First-principles data

At the DFT-PBEsol level, SnHfZn2N4 (No. 7) (under uniaxial strain of +1.5% in the [010] direction) shows a theoretical smallest direct gap of 1.206 eV. At the HSE06@PBE level, ZnMg2O3 (No. 164) ((0001) in-plane biaxial strain of -0.8%) shows a theoretical smallest direct gap of 5.154 eV. According to DFT-HSE06, GeSb2S2Te2 (No. 8) has a theoretical smallest direct gap of 0.264 eV. At the HSE03 level, ScMg4RbAs4 (No. 10) ((001) in-plane biaxial strain of +2%) shows a theoretical smallest direct gap of 1.017 eV. At the PBE+D3 level, ordered Mg0.5Zn0.5O (No. 156) (under biaxial strain of +2% in the (10-10) plane, other dimensions fixed) shows a theoretical smallest direct gap of 1.726 eV. Measurements on Mg0.5Zn0.5O (alloy, P63mc) find a band gap of 4.5 eV (film). According to DFT-PBE, Zr2ScKO6 (No. 25) has a theoretical smallest direct gap of 3.449 eV. According to DFT-PBE, ZnCd6S7 (No. 119) ((110) in-plane biaxial strain of -1%) has a theoretical smallest direct gap of 1.496 eV. According to DFT-r2SCAN, Y3GaN4 (P3m1) has a theoretical smallest direct gap of 1.528 eV. At the PBE0 level, PbCdSSe (No. 160) shows a theoretical smallest direct gap of 2.117 eV. At the DFT-PBE level, rutile (titania) (under biaxial strain of +3% in the (001) plane, other dimensions fixed) shows a theoretical smallest direct gap of 1.921 eV. In experiments on unstrained TiO2 (rutile, P42/mnm), the smallest direct gap is 3.2 eV. According to HSE06@PBE, Zn6S4SeTe (No. 156) has a theoretical smallest direct gap of 1.070 eV. According to RPBE, ZnS (P63mc) (at 12 GPa) has a theoretical smallest direct gap of 2.679 eV. Experiment gives ZnS (4H, P63mc) at ambient pressure a band gap of 3.85 eV.